Calculated properties

crystal  space group  case  theory  remark  result  lab value
BaNa$_{2}$Mg  Fm-3m, No. 225  in the BaCa$_{2}$Mg lattice  AM05+SOC  -  average DOS within approximately ±0.2 eV of the Fermi level 0.981 states/eV per atom; mean magnitude of the group velocity on the Fermi surface 3.626 10⁵ m/s  -
BaCo2Sb2  I4/mmm  on the lattice of BaRh2Sb2  DFT-r2SCAN  -  calculated E$_{gap}$ 0.00 eV  -
Ba2SnGe  Amm2  +0.75% biaxial strain in the (001) plane  optB88-vdW  -  average DOS within approximately ±0.2 eV of the Fermi level 0.394 states/eV per atom; mean magnitude of the group velocity on the Fermi surface 3.437 10⁵ m/s; strain energy E$_{s}$ 0.644 meV per atom; average of the two in-plane principal stresses (tension taken as positive) 0.436 GPa  -
AgZnSbO$_{4}$  I-4, No. 82  -  MACE-MPA-0 (machine-learned potential)  -  bulk modulus B 44 GPa  -
TiGe$_{2}$O$_{6}$  P-31m, No. 162  in the TiSn$_{2}$O$_{6}$ lattice  DFT-HSE06  -  calculated E$_{gap}$ 2.77 eV  -
Sr$_{6}$Bi$_{3}$I$_{2}$Br  C2/m, No. 12  -  BLYP  -  E$_{form}$ -1.39 eV per atom  -
AgAu  Pmma, No. 51  -  DFT-PBEsol  -  bulk modulus B 145 GPa  -
HfZrMoRh  P4mm, No. 99  -  DFT-PBEsol  without LO-TO splitting  highest-frequency Γ mode without LO–TO splitting 217 cm⁻¹  -
ordered Cd$_{0.25}$Hg$_{0.5}$Zn$_{0.25}$S  Cm, No. 8  -  rMS-RPBEl  -  CBM effective mass 0.09 mₑ  -
CuNbO$_{3}$  C2/m, No. 12  -2% isotropic strain within the (001) plane  r²SCANh  -  calculated lowest direct band-gap energy E$_{dir}$ 2.138 eV; strain energy E$_{s}$ 4.068 meV per atom; average of the two in-plane principal stresses (tension taken as positive) -2.483 GPa  unstrained CuNbO3 (C2/m): smallest direct gap = 2.09 eV (powder, diffuse reflectance)
ScGaAlN$_{3}$  I4mm, No. 107  -  PET-OMat-S (machine-learned potential)  -  softest optical mode frequency at q = 0 (negative if unstable) 98.51 cm⁻¹  -
Ba$_{4}$GeAs  P4/mmm, No. 123  -  DFT-HSE06  -  calculated E$_{gap}$ 0.00 eV  -
ordered Cd$_{0.75}$Hg$_{0.25}$S$_{0.25}$Se$_{0.75}$  Pm, No. 6  -  HISS  -  mean atomic volume 27.7 Å³/atom  -
chalcopyrite zinc germanium arsenide  I-42d, No. 122  +1.2% isotropic strain within the (110) plane  DFT-r2SCAN  -  mean atomic volume 22.9 Å³/atom  unstrained ZnGeAs2 (I-42d): volume = 22.40 Å³/atom (diffraction)
RbTlS  P3m1  -  r²SCAN0  -  mean atomic volume 34.1 Å³/atom  -
YAg$_{4}$Ga  F-43m, No. 216  -  SevenNet-l3i5 (machine-learned potential)  without LO-TO splitting  highest-frequency Γ mode without LO–TO splitting 233 cm⁻¹  -
Pt2CoAl3  P4/mmm  +0.75% uniaxial strain along [110]  DFT (LDA)  -  average DOS within approximately ±0.2 eV of the Fermi level 0.580 states/eV per atom  -
Ge$_{2}$Sn$_{4}$Se$_{5}$Te  P3m1, No. 156  -0.5% isotropic strain within the (11-20) plane  N12  -  mean atomic volume 26.3 Å³/atom  -
Cs$_{2}$SrSe$_{2}$O$_{8}$  R-3m, No. 166  -  MACE-MPA-0 (machine-learned potential)  -  E$_{form}$ -1.67 eV per atom  -
HfRuNiSi$_{2}$  I-4m2, No. 119  -  DFT-r2SCAN  -  average DOS within approximately ±0.2 eV of the Fermi level 0.421 states/eV per atom  -
Mn$_{4}$Zn$_{3}$GaGe$_{4}$  Amm2, No. 38  -  DFT-r2SCAN  -  mean atomic volume 14.9 Å³/atom  -
ZrGe2  Cmcm  -  DFT-r2SCAN  without LO-TO splitting  highest-frequency Γ mode without LO–TO splitting 250 cm⁻¹  -
ordered Hf$_{0.5}$Ti$_{0.5}$GeSi  C2, No. 5  -  PBEsol+DMFT  -  highest long-lived on-site d-electron moment in the paramagnetic (PM) phase 0.074 μ_B; largest equal-time local magnetic moment of any d shell 1.621 μ_B; mass enhancement m*/m 1.064  -
Cu3NbSe3Te  R3m  -  PET-OMAD-S (machine-learned potential)  -  elastic constant C$_{44}$ 25.82 GPa; Poisson's ratio (Voigt–Reuss–Hill average) 0.250; polycrystalline longitudinal elastic wave velocity v$_{l}$ 3.392 km/s; shear sound speed (polycrystalline) 1.958 km/s; elastic Debye temperature θ$_{D}$ 228.8 K  -
cesium ozonide  P2$_{1}$, No. 4  -  DFT-PBEsol  doubtful: it relaxed to a cell whose proportions differ from the given one's by over 8%  calculated E$_{gap}$ 0.00 eV  -
BaCaI4  Cmmm  -  DFT-HSE06  -  calculated E$_{gap}$ 4.27 eV  -
ZrPt$_{2}$In  Fm-3m, No. 225  -  DFT-r2SCAN  -  calculated E$_{gap}$ 0.00 eV  -
Rb$_{2}$K$_{3}$NaF$_{6}$  C2, No. 5  -  DFT-PBEsol  doubtful  hole conductivity effective mass (directional harmonic mean) 4.915 mₑ  -
ordered MgVI$_{0.5}$Br$_{3.5}$  Cm, No. 8  -  HSE06+D3(BJ)  not the ground state  calculated E$_{gap}$ 3.81 eV  -
GeSi5  P3m1  -  PBEsol on HSE06 bands + spin-orbit coupling  doubtful  isotropic average of the electron mobility at T = 300 K 1402 cm²/Vs; electron mobility in the ab plane at 300 K 1424 cm²/Vs; μ$_{n}$ (∥ c, T = 300 K) 1358 cm²/Vs; μ$_{n}$ (∥ strain plane, avg., 300 K) 1424 cm²/Vs; mobility of electrons along the normal to the strained plane at T = 300 K 1358 cm²/Vs  -
PdIn$_{2}$  R-3m, No. 166  -  DFT-HSE06  -  average DOS within approximately ±0.2 eV of the Fermi level 0.322 states/eV per atom; mean magnitude of the group velocity on the Fermi surface 10.45 10⁵ m/s  -
CaSiF6  Fm-3m  -  DFT-r2SCAN  without LO-TO splitting  highest-frequency Γ mode without LO–TO splitting 717 cm⁻¹  -